PBE+U predicts that MnSbO3F (P21/c, no. 14) has a magnetic moment per atom of 0.00 Bohr magnetons per atom.
r2SCAN gives the Co-Al compound CoAl (P213, no. 198) (remark: doubtful) a magnetic moment per atom of 0.32 Bohr magnetons per atom.
rev-vdW-DF2 gives MnBi2Te4 (manganese bismuth telluride) (R-3m, no. 166) (ε_biax = +1.5% in the (0001) plane) a magnetic moment per atom of 0.71 Bohr magnetons per atom.
r2SCAN predicts that Be3Mn5Co4O16 (C2) has a magnetic moment per atom of 0.18 Bohr magnetons per atom.
optB88-vdW gives WVO4 (tungsten vanadium oxide) (I-4m2, no. 119) (fixed TiVO4 cell) a magnetic moment per atom of 0.41 Bohr magnetons per atom.
mBJ predicts that Li2MnO2 (P-3m1) has a magnetic moment per atom of 1.00 Bohr magnetons per atom.
PBE predicts that Heusler MnNi2Ge (Fm-3m) (at 7.5 GPa) has a magnetic moment per atom of 0.96 Bohr magnetons per atom.
PBEsol predicts that monoclinic Li2MnO3 (ε_[100] = -0.75%, uniaxial) (remark: not the ground state) has a magnetic moment per atom of 0.50 Bohr magnetons per atom.
PBEsol gives Cu2Sb-type Fe2As (ε_biax = +1.5% in the (001) plane) a magnetic moment per atom of 1.11 Bohr magnetons per atom.
r²SCAN+rVV10 predicts that MnFe2Co4Ni5 (Pmmm) has a magnetic moment per atom of 1.59 Bohr magnetons per atom.
PBEsol predicts that a sheet of Cr3Se4 (+2% uniaxial strain along a shortest lattice vector) has a magnetic moment per atom of 1.43 Bohr magnetons per atom.
PW91 gives the Fe-Pd compound FePd (Pm-3m, no. 221) (remark: not the ground state) a magnetic moment per atom of 1.69 Bohr magnetons per atom. Experimentally, Fe0.5Pd0.5 (alloy, Fm-3m) has a saturation moment per atom of 1.586 μB.
PBEsol gives Co4B3 (cobalt boride) (C2/c, no. 15) a magnetic moment per atom of 0.15 Bohr magnetons per atom.
PBE predicts that VWSe2Te2 (P3m1, no. 156) has a magnetic moment per atom of 0.15 Bohr magnetons per atom.
r2SCAN predicts that BaMn2O4 (barium manganese oxide) (Cmcm, no. 63) has a magnetic moment per atom of 1.14 Bohr magnetons per atom.
PBE gives Mg2Mn6Pt4Si (magnesium manganese platinum silicide) (Fd-3m, no. 227) a magnetic moment per atom of 0.00 Bohr magnetons per atom.